First-principles data

Task: estimate the PBE+D3(BJ) result for SnPtSSe₃ in P3m1 (remark: doubtful: it relaxed to a cell whose proportions differ from the given one's by over 8%).
Answer: volume per atom 21.9 Å^3/atom

Task: estimate the DFT (PBEsol) result for delta-WN in P-6m2.
Answer: volume per atom 10.1 Å^3/atom
When WN (P-6m2) is measured, the volume is 10.23 Å³/atom (diffraction).

Task: estimate the MACE-MPA-0 (machine-learned potential) result for Na₂Ti₂Sb₂O in I4/mmm ((001) in-plane biaxial strain of +1.2%).
Answer: volume per atom 20.7 Å^3/atom
As measured, unstrained Na2Ti2Sb2O (I4/mmm) has a volume of 20.40 Å³/atom (diffraction).

Q: What does PET-OMAD-S (machine-learned potential) give for cubic CsGeI₃ in Pm3̄m?
A: The volume per atom is 39.7 Å^3/atom.
When CsGeI3 (R3m) is measured, the volume is 42.79 Å³/atom (293 K, diffraction).